When SnSiO4 (Cmmm) (in the TiSiO4 lattice) is calculated with PBE, the frequency of the lowest Γ-point optical mode (negative values denote imaginary frequencies) is 48.76 1/cm, the mean clamped-ion dielectric constant is 3.810 and the n_avg (long-wavelength limit, mean over directions) is 1.952.
We ran PET-OMat-S (machine-learned potential) on TaAg3 (Pm-3m) (-3% uniaxial strain along [111]) and found that its atomic volume is 18.1 A^3/atom.
When SnMoO4F2 (Pmmm) is calculated with WC, the computed bandgap energy is 0.00 eV.
We ran PBEsol on buetschliite (K2CaC2O6) and found that its frequency of the lowest Γ-point optical mode (negative values denote imaginary frequencies) is 66.69 1/cm, its mean clamped-ion dielectric constant is 2.612, its n_avg (long-wavelength limit, mean over directions) is 1.616 and its birefringence (n_e − n_o) is -0.178. Measurements on it find a refractive index of 1.453 (at 589 nm, along c).
When HfW3C4 (P-43m) is calculated with PET-OMAD-S (machine-learned potential), the atomic volume is 13.3 A^3/atom.
We ran PET-OMAD-S (machine-learned potential) on CdHgMg2Se4 (Pmm2) ([010]–[100] shear strain: +1.5%) and found that its frequency of the lowest Γ-point optical mode (negative values denote imaginary frequencies) is 24.75 1/cm.
We ran optB88-vdW on WTiO4 (Cmmm) (pressure: 4 GPa) and found that its atomic volume is 10.8 A^3/atom.
When ZrTaSi2 (Pmmm) is calculated with PBE, the unit cell dimension a is 3.741 Å, the unit cell dimension b is 3.806 Å, the cell parameter along the c axis is 4.762 Å, the calculated density is 8.039 g/cc, the average nearest-neighbor distance is 2.669 Å and the smallest first-neighbour distance of tantalum is 2.669 Å.
We ran LDA on ScIn4GaN6 (P3m1) ((0001) in-plane biaxial strain of +1%) and found that its E(ε) − E(0) is 2.088 meV per atom and its direction-averaged in-plane stress σ_ip (positive for tension) is 2.474 GPa.
We ran PBE on Cd2HgZnSe4 (Cm) (+2% biaxial (001) strain at constant perpendicular cell length) and found that its E(ε) − E(0) is 7.037 meV per atom and its direction-averaged in-plane stress σ_ip (positive for tension) is 1.892 GPa.
We ran WC on FeCoPtNi (Pmmm) ([010]–[100] shear strain: +1.5%) and found that its net spin moment is 1.38 μ_B/atom. In experiments on unstrained Fe0.25Co0.25Ni0.25Pt0.25 (alloy, Fm-3m), the saturation moment per atom is 1.464 μB (magnetization isotherm at 50 K).
When Sc2O2Se (I4/mmm) (pressure: 10 GPa) is calculated with PET-OMat-S (machine-learned potential), the atomic volume is 13.8 A^3/atom.
We ran GFN1-xTB (tight binding) on WSSe (P-6m2) ((0001) in-plane biaxial strain of +1.6%) (remark: doubtful: the gap is so narrow that the bands may be crossed or inverted) and found that its computed minimum direct band gap is 0.155 eV. Experimentally, WSSe (alloy, P63/mmc) has an optical gap of 1.77 eV (1 layer, micro-photoluminescence peak).
When TiMoSe4 (P-6m2) (+0.75% uniaxial strain along [0001]) is calculated with PBE+D3(BJ), the atomic volume is 20.4 A^3/atom.
When Pb2HfTiO6 (P4/mmm) is calculated with HSE06, the computed minimum direct band gap is 2.835 eV.
We ran PW91 on GaAlN2 (Pmn21) and found that its computed minimum direct band gap is 2.760 eV.
When ScAl2BiO6 (R3) is calculated with LDA (remark: doubtful: it includes the strain energy of another functional's geometry), the formation enthalpy is -3.02 eV/atom.
When In4NP2Sb (P-4m2) is calculated with r²SCAN (remark: doubtful), the DOS within ~0.2 eV of E_F is 0.030 states/eV per atom.
When GeTiO4 (I41md) is calculated with PBE, the atomic volume is 10.3 A^3/atom.
We ran r2SCAN+D3(BJ) on WMoS4 (Cm) and found that its m_h* (harmonic average over directions) is 0.681 m0.
We ran r2SCAN+rVV10 on V2STe2 (P-6m2) ([1-100]–[11-20] shear strain: +5.4%) (remark: doubtful: the average over energy may be far from the value at the Fermi level itself, and can even change the other way) and found that its DOS within ~0.2 eV of E_F is 0.531 states/eV per atom.
We ran PBEsol on SnSiGe2 (Fmm2) ((001) in-plane biaxial strain of +1%) and found that its DOS within ~0.2 eV of E_F is 0.067 states/eV per atom, its E(ε) − E(0) is 1.567 meV per atom and its direction-averaged in-plane stress σ_ip (positive for tension) is 0.992 GPa.
We ran PBE on CaCdZnS3 (P3m1) and found that its atomic volume is 25.7 A^3/atom.
We ran MEAM (force field) on CoNi3Al4 (Im-3m) ((001) in-plane biaxial strain of +1%) and found that its E(ε) − E(0) is -0.845 meV per atom and its direction-averaged in-plane stress σ_ip (positive for tension) is -1.213 GPa.
We ran PBEsol on La2ScInO6 (P21/c) (-1.2% biaxial strain in the (001) plane) and found that its m_h* (harmonic average over directions) is 1.122 m0, its E(ε) − E(0) is 3.351 meV per atom and its direction-averaged in-plane stress σ_ip (positive for tension) is -3.341 GPa.
We ran r²SCAN on CsCl-type CsBr (Pm-3m) (at 3 GPa) and found that its computed minimum direct band gap is 5.225 eV. In the lab, CsBr (Pm-3m) at ambient pressure shows a band gap of 7.3 eV.
When normal spinel Mg2SnO4 (Fd-3m) is calculated with PBE, the computed minimum direct band gap is 1.938 eV.
When KCu2VSe4 (Ama2) ((100) in-plane biaxial strain of -1%) is calculated with PBEsol, the computed bandgap energy is 0.80 eV.
When La6ZnAlC2 (P4/mmm) (in the La6ZnInC2 lattice) is calculated with PBEsol, the DOS within ~0.2 eV of E_F is 1.054 states/eV per atom.
When a two-dimensional (2D) nanosheet of WNbS3Se (-1.5% in-plane uniaxial strain perpendicular to the shortest lattice vector) is calculated with PBE, the computed bandgap energy is 0.00 eV.
When ZrTiMo2Si4 (Pmm2) (+2% uniaxial deformation along [001], cell otherwise fixed) is calculated with LAK, the DOS within ~0.2 eV of E_F is 0.527 states/eV per atom.
We ran SevenNet-l3i5 (machine-learned potential) on BaCaZr2O6 (Pm) and found that its modulus of rigidity (Hill average) is 42.36 GPa, its E_VRH is 114.1 GPa, its VRH Poisson's ratio is 0.347, its isotropic aggregate V_P is 6.011 km/s, its isotropic aggregate V_S is 2.911 km/s and its θ_D^el is 393.7 K.